Calculated properties

[PET-OMAD-S (machine-learned potential)] PbHg3S2Se2 in Pmm2, Aem2 order: energy relative to the Fmm2 order = -3.036 meV/atom
[PET-MAD-S 1.6 (machine-learned potential)] RuIr3O8 in Immm, -1% biaxial strain in the (100) plane: volume = 10.4 Å³/atom
[optB88-vdW] Ti₂NbMoS₈ in Pmm2, No. 25, ε_[100] = +2%, uniaxial: density of states within about 0.4 eV of the Fermi level = 0.514 states/eV per atom
[PBEsol] MnV₂B₄ in Immm, No. 71, at the lattice parameters of MnFe₂B₄: density of states within about 0.2 eV of the Fermi level = 0.387 states/eV per atom, spin polarisation near the Fermi level = 4.29 %, largest spin moment on one atom = 1.287 μB, magnetocrystalline anisotropy (positive for an easy axis) = 0.007 meV/atom, magnetocrystalline anisotropy per volume (positive for an easy axis) = 0.159 MJ/m³, orbital moment of the most magnetic element = -0.014 μB
[PBEsol] InGaB₂As₄ in Cm, No. 8, at 5 GPa: onset of strong absorption (10 per μm) = 2.031 eV, reflectance at 589 nm = 39.84 %, refractive index at 589 nm = 4.358, extinction coefficient at 589 nm = 0.516, refractive index at 193 nm = 1.378, extinction coefficient at 193 nm = 2.882
[r²SCAN] Fe3Sn2 in R-3m, +3% uniaxial strain along [0001]: net moment = 1.41 μB/atom; vs experiment: Fe3Sn2 (R-3m): net moment = 1.26 μB/atom (roughly, at 5 K, by magnetometry, on a single crystal)
[r²SCAN] potassium tetrafluoroaurate in P4/mmm, No. 123: calculated band gap = 0.00 eV
[PBEsol] LaTiNO₂ in Pmma, No. 51: energy of formation = -2.81 eV/atom
[r²SCAN] MgCu2SiSSe3 in P1, P1 order with 67% unlike pairs: volume = 21.1 Å³/atom
[r2SCANh] PtTl₂F₆ in P3̄m1, No. 164, ε_[11̄00] = +3%, uniaxial: calculated smallest direct gap = 3.610 eV, median energy of the optical transitions = 8.200 eV
[LDA] BaAg₂SnSi in I4mm, No. 107: calculated band gap = 0.00 eV
[r²SCAN] Ba₄Ge₂N₄Br₂ICl in P1, No. 1: volume = 29.1 Å³/atom
[PBEsol] Ni₃Pt in P6₃/mmc, No. 194, at the lattice parameters of Ni₃Fe: net moment = 0.56 μB/atom; vs experiment: unstrained Ni0.75Pt0.25 (alloy): saturation moment per atom = 0.44 μB
[PBEsol] Pb₂SeTe, 2D sheet (remark: doubtful): mean electron mass = 0.16 m_e
[MS1] MgSO in Imm2, No. 44: energy of formation = -1.33 eV/atom
[PBEsol] LaPt in P6₃/mmc, No. 194: energy of formation = -1.05 eV/atom; vs experiment: LaPt (Cmcm): formation enthalpy = -199 kJ/mol (298 K, high temperature calorimetry)